Calculated properties

HSE12s gives the (010) surface of Rb2SrSn2Se4 (space group C2/m) (8.4 Å film) a calculated band gap Eg of 1.82 eV.
B1WC predicts that cubic CuAgB₂C₈N₈ (space group F4̄3m) has a calculated band gap Eg of 4.69 eV.
DFT (r2SCAN) gives the rhombohedral intermetallic Pd₆AuIn₈(101̄1) surface (space group R3̄) (12.5 Å thick film) a calculated band gap Eg of 0.00 eV.
hybrid DFT (HSE06) gives monoclinic lanthanum rhodium silicide (LaRhSi₂) (space group P2₁/m) a calculated band gap Eg of 0.00 eV. As measured, LaRhSi2 (oC16 (CeNiSi2 type), Cmcm) has a band gap of 0 eV (a metal, no gap).
hybrid DFT (HSE06) gives the orthorhombic Ag₂H₂F₅(010) surface (space group Immm) (4.8 Å thick film) a calculated band gap Eg of 0.00 eV.
HSEsol+SOC predicts that a (001) film of MgScNi (about 8 Å thick (on the ordered crystal's own axes), with In for the outermost Mg) has a calculated band gap Eg of 0.00 eV.
DFT (r2SCAN) predicts that monoclinic intermetallic Pt₈AgAu (space group P2/m) has a calculated band gap Eg of 0.00 eV.
r2SCAN+SOC predicts that orthorhombic barium tantalum arsenide (Ba₂TaAs₃) (space group Cmcm) has a calculated band gap Eg of 0.00 eV.
DFT-PBEsol predicts that orthorhombic intermetallic Nb₂VIr₅ (space group Amm2) has a calculated band gap Eg of 0.00 eV.
hybrid DFT (HSE06) gives the monoclinic intermetallic Pd₃Au₈(001) surface (space group C2/m) (9.9 Å thick film) a calculated band gap Eg of 0.00 eV.
HSE06+D3 gives a two-dimensional crystal of monoclinic indium selenide (InSe₂) (space group C2/m) (2-layer stack) a calculated band gap Eg of 1.18 eV.
hybrid DFT (HSE06) predicts that cubic strontium gallium oxide (Sr₃GaO) (space group Pm3̄m) has a calculated band gap Eg of 0.00 eV.
PBEsol+SOC predicts that the (100) surface of Au2Zn2In (space group P4/mbm) (11.7 Å film) has a calculated band gap Eg of 0.00 eV.
r2SCAN+SOC predicts that the MnP-type PdSn(110) surface (9.9 Å thick film) has a calculated band gap Eg of 0.00 eV. As measured, bulk PdSn (B31, Pnma) has a band gap of 0 eV (a metal, no gap).
hybrid DFT (HSE06) predicts that a (112̄0)-oriented surface of rhombohedral potassium rhodium selenide (KRhSe₂) (space group R3̄m) (9.6 Å thick film) has a calculated band gap Eg of 0.88 eV.
HISS predicts that Ba2HgAsBi (space group Cmc21) has a calculated band gap Eg of 0.28 eV.
HSE06+D3(BJ) predicts that monoclinic mercury oxide (HgO) (space group C2) has a calculated band gap Eg of 2.23 eV. Measurements on HgO (Pnma) find a band gap of 1.9 eV (powder).
DFT (r2SCAN) predicts that the monoclinic Pb₃S₂Se(010) surface (space group C2/c) (6.3 Å thick film) has a calculated band gap Eg of 0.00 eV.
AM05 gives Zr3Ti3GaSb2 (space group P-62m) a calculated band gap Eg of 0.00 eV.
hybrid DFT (HSE06) predicts that orthorhombic Cd₄HgSSe₄ (space group Imm2) has a calculated band gap Eg of 1.18 eV.
sX-LDA predicts that Pb2Sn2SeTe2S (space group Pm) (remark: doubtful: the gap is so narrow that the bands may be crossed or inverted) has a calculated band gap Eg of 0.10 eV.
HISS gives the tetragonal intermetallic CrAl₄(110) surface (space group I4/m) (9.1 Å thick film) a calculated band gap Eg of 0.00 eV.
DFT-PBEsol gives the (10-10) surface of Mg3Y2Cu (space group P63/mmc) (15.2 Å film) a calculated band gap Eg of 0.00 eV.
HSE06+D3(BJ) gives a two-dimensional crystal of rhombohedral vanadium tin sulfide (VSn₂S₆) (space group R3̄) (2-layer stack) a calculated band gap Eg of 0.00 eV.
hybrid DFT (HSE06) gives the (10-10) surface of Pt5Al (space group P-62m) (16.6 Å film) a calculated band gap Eg of 0.00 eV.
hybrid DFT (HSE06) gives a (010)-oriented surface of monoclinic potassium mercury telluride (K₂HgTe₂) (space group C2/m) (7.0 Å thick film) a calculated band gap Eg of 2.66 eV.
PBEsol+DMFT predicts that orthorhombic tungsten vanadium tin sulfide (W₂VSnS₈) (space group Imm2) has a calculated band gap Eg of 0.00 eV.
hybrid DFT (HSE06) predicts that the tetragonal intermetallic FeCu₂Al₄(101) surface (space group I4/mmm) (11.5 Å thick film) has a calculated band gap Eg of 0.00 eV.
DFT (r2SCAN) predicts that the cubic intermetallic HfZrMoZn(110) surface (space group F4̄3m) (9.3 Å thick film) has a calculated band gap Eg of 0.00 eV.
BEEF-vdW predicts that the monoclinic intermetallic TiTa₂W₂Mo₄(100) surface (space group C2/m) (6.4 Å thick film) has a calculated band gap Eg of 0.00 eV.
hybrid DFT (HSE06) predicts that the cubic intermetallic ScIrCoSn(110) surface (space group F4̄3m) (4.4 Å thick film) has a calculated band gap Eg of 0.00 eV.
hybrid DFT (HSE06) predicts that the monoclinic LuHOSe(010) surface (space group P2₁/m) (3.9 Å thick film) has a calculated band gap Eg of 3.68 eV.